We ran hybrid DFT (HSE06) on CaPb$_3$I$_8$ (R$\bar{3}$m, no. 166) and found that its calculated band gap is 3.03 eV.
In the lab, IrSbS (Pca21) shows a volume of 18.23 Å³/atom (diffraction). We ran r2SCAN, at 300 K with vibrations on IrSbS (Pca2$_1$, no. 29) and found that its V(300 K) from r2SCAN with phonon contributions is 18.81 Å³/atom.
When YbZnH$_3$ (Pm$\bar{3}$m, no. 221) is calculated with DFT (r2SCAN), the calculated density is 7.80 g/cm³, the energy relative to competing phases is 345 meV atom⁻¹, the E$_{coh}$ is 2.23 eV per atom and the Fermi-level density of states is 0.25 per eV per atom.
We ran DFT (r2SCAN) on NaVMoO$_6$ (P$\bar{1}$, no. 2) and found that its volume is 12.9 Å³/atom.
We ran r2SCAN+rVV10, from the Fermi surface on SrNiPdAs$_2$ (I4/mmm, no. 139) and found that its directionally averaged Drude plasma energy is 3.69 eV.
As measured, TiO2 (phase not stated) has a thermal conductivity of 8.8 W/(m K). We ran Boltzmann equation in r2SCAN on TiO$_2$ (I4/mmm, no. 139) (temperature: 300) and found that its r2SCAN direction-averaged lattice thermal conductivity κ$_L$ at 300 K is 5.4 W m-1 K-1, its r2SCAN BTE phonon thermal conductivity κ$_{ph}$ in the direction of poorest heat conduction at 300 K is 4.55 W m-1 K-1, its ratio of maximum to minimum directional lattice thermal conductivity at 300 K from the Boltzmann transport equation with the r2SCAN functional is 1.59, its average phonon broadening relative to mode frequency at 300 K from the BTE with the r2SCAN functional is 4.2 % and its relative coherence contribution to the lattice thermal conductivity at 300 K (BTE, r2SCAN) is 14 %.
When Sc$_4$Au$_3$In (Im$\bar{3}$m, no. 229) is calculated with DFT (r2SCAN), the calculated density is 9.14 g/cm³, the energy relative to competing phases is 35 meV atom⁻¹ and the Fermi-level density of states is 0.40 per eV per atom.
We ran DFT (r2SCAN) on KTaO$_2$(OH)$_2$ (Ama2, no. 40) and found that its formation energy from the elements is -2.20 eV per atom.
When Li2Sr3Hf8N12 (R-3m) is calculated with DFT (r2SCAN), the volume is 12.4 Å³/atom.
When AcMgGeH (P-6m2) is calculated with hybrid DFT (HSE06), the total magnetic moment per atom is 0.00 Bohr magnetons per atom.
When Sc$_2$CI (P6$_3$/mmc, no. 194) is calculated with phonons alone in r2SCAN, at 300 K, the electron λ$_{mfp}$(300 K) is 3.2 nm.
We ran r2SCAN+rVV10 on BaBeAlI$_7$ (P1, no. 1) and found that its energy relative to competing phases is 45 meV atom⁻¹.